First-principles data

According to PBE0@PBE, Na3LiO2 (space group Pn-3m) has a theoretical band gap of 4.66 eV.

According to HSE06@PBE, an atomically thin sheet of HSi3 (space group P-3m1, #164) (number of layers: 2) has a theoretical band gap of 1.50 eV.

At the optB88-vdW level, B2 AlNi(110) (16.4 Å thick film) shows a theoretical band gap of 0.00 eV. As measured, bulk AlNi (CsCl structure, Pm-3m) has a band gap of 0 eV (metallic, no gap).

At the PBEsol level, ordered Mg0.5Zn0.5Te(11-20) (space group R3m, #160) (8.8 Å thick film) shows a theoretical band gap of 2.09 eV.

At the MS2 level, In3Al2GaP3As3 (space group Cm) shows a theoretical band gap of 1.52 eV.

At the PBE level, beta-HgS(110) (8.3 Å thick film) shows a theoretical band gap of 0.77 eV. When HgS (F-43m) is measured, the optical gap is 0.54 eV (film, absorption edge from transmission and reflection).

At the HSEsol level, corundum-type In2O3 shows a theoretical band gap of 2.34 eV. Experimentally, it has an optical gap of 3.7 eV (corundum (α)).

According to revPBE+D3(BJ), the (101) surface of CuO (space group P42/mmc) (10.1 Å film) has a theoretical band gap of 0.00 eV.

According to PBE+U, ordered BaZr0.5Ti0.5O3 (space group P4/mmm, #123) has a theoretical band gap of 2.44 eV. Experimentally, BaZr0.5Ti0.5O3 (alloy, Pm-3m) has a band gap of 3.3 eV (diffuse reflectance).

According to LDA, an atomically thin sheet of ordered GeS0.5Se0.5 (space group P2_1/m, #11) (number of layers: 4) has a theoretical band gap of 1.04 eV. Experimentally, bulk GeS0.5Se0.5 (alloy, Pnma) has a band gap of 1.28 eV (optical absorption).

At the HSE06+D3(BJ) level, the (110) surface of zinc-blende AlAs (space group F-43m) (6.1 Å film) shows a theoretical band gap of 0.91 eV. Experimentally, bulk AlAs (zincblende, F-43m) has a band gap of 2.15 eV (298 K).

According to HSE06@PBE, wurtzite CdTe(11-20) (4.7 Å thick film) has a theoretical band gap of 2.88 eV. Experimentally, CdTe (P63mc) has a band gap of 1.47 eV (film, UV-Vis absorption).

At the HSE06 level, YTaO4 (space group Cmmm) shows a theoretical band gap of 4.17 eV. As measured, YTaO4 (phase not stated) has an optical gap of 5.0 eV (luminescence excitation spectrum).

According to HSE06, ordered BiSeI0.5Br0.5 (space group Pmn2_1, #31) has a theoretical band gap of 2.21 eV.

At the PBE level, monoclinic HfO2(010) (space group P2_1/c, #14) (7.8 Å thick film) shows a theoretical band gap of 1.83 eV. As measured, bulk HfO2 (monoclinic, P21/c) has a band gap of 6.0 eV (approximate).

At the PBE0 level, ordered Al0.5Ga0.5Sb (space group P-4m2, #115) shows a theoretical band gap of 1.64 eV.

At the HSE06@PBE level, LiAg3Cl4 (space group C2/m) shows a theoretical band gap of 2.95 eV.

At the WC level, CaCl2 (space group Fm-3m, #225) shows a theoretical band gap of 4.74 eV. Experimentally, CaCl2 (Pnnm) has a band gap of 10.5 eV (single crystal, XPS and quantum yield).

At the BLYP level, CoFe2Ni (space group P4/mmm, #123) shows a theoretical band gap of 0.00 eV.

At the HSE06@PBE level, ordered Mg0.8Zn0.2O(010) (space group Immm, #71) (8.4 Å thick film) shows a theoretical band gap of 4.50 eV.

According to PBEsol, FeMnV2(110) (space group P4/mmm, #123) (6.0 Å thick film) (remark: doubtful) has a theoretical band gap of 0.00 eV.

According to rSCAN, zinc-blende BP(110) (11.3 Å thick film) has a theoretical band gap of 0.49 eV. Experiment gives bulk BP (F-43m) a band gap of 2.0 eV (298 K).

At the PBE+D3 level, the (100) surface of AuCuSn2 (space group Pnnm) (10.5 Å film) shows a theoretical band gap of 0.00 eV.

At the PBE+D3(BJ) level, ordered Hf0.5Ti0.5SSe (space group P2/m, #10) shows a theoretical band gap of 0.00 eV.